With DFT-PBE, we obtain for CsCrP2Se7 in C2 a lattice parameter a of 9.229 Å, a lattice constant b of 10.30 Å, a c of 7.441 Å, a ρ of 3.794 g/cm^3, an average nearest-neighbor distance of 2.396 Å and an interaxial angle β in the conventional cell of 98.25 deg.

With DFT-PBEsol, we obtain for Ga₃NPAs in P3m1, no. 156 a volume per atom of 17.9 Å³ per atom.

Calculations on ordered W₀.₂₅Mo₀.₇₅Se₂ in Pmm2, no. 25 ((010) biaxial strain, ε = +1.5%) with optB88-vdW yield a volume per atom of 21.9 Å³ per atom.

Calculations on Ir₂Sr₃O₇ in Ccce, no. 68 (uniaxial strain ε = -1% along [100]) with SevenNet-l3i5 (machine-learned potential) yield an energy relative to the unstrained structure of 0.453 meV/atom and a uniaxial normal stress (compression negative) of -1.051 GPa.

Calculations on YSc3InN5 in Imm2 with DFT-PBE yield an average electron effective mass of 0.30 m₀.

Calculations on Hg₄TeSe₂S in P4̄2m, no. 111 with DFT-PBEsol yield a bulk modulus of 50 GPa.

With DFT-PBE, we obtain for delta-tungsten mononitride (pressure: 8 GPa) a lattice parameter a of 2.844 Å, a c of 2.887 Å, a ρ of 16.25 g/cm^3, an average nearest-neighbor distance of 2.186 Å and a shortest W nearest-neighbor distance of 2.186 Å. As measured, WN (hexagonal, P-6m2) at ambient pressure has a density of 15940 kg/m³. As measured, WN (simple hexagonal, P-6m2) at ambient pressure has a = 2.893, c = 2.826 Å (298 K).

Calculations on hexagonal WO3 in P6/mmm with DFT-PBEsol yield a lattice parameter a of 7.403 Å, a c of 3.808 Å, a ρ of 6.390 g/cm^3, an average nearest-neighbor distance of 1.905 Å, a distance from oxygen to the closest atom in its first coordination shell of 1.904 Å and a maximum first-shell bond length around oxygen of 1.906 Å. In experiments on it, a = 7.298, c = 3.899 Å (diffraction). In experiments on WO3 (P21/c), the density is 7.16 g/cm³.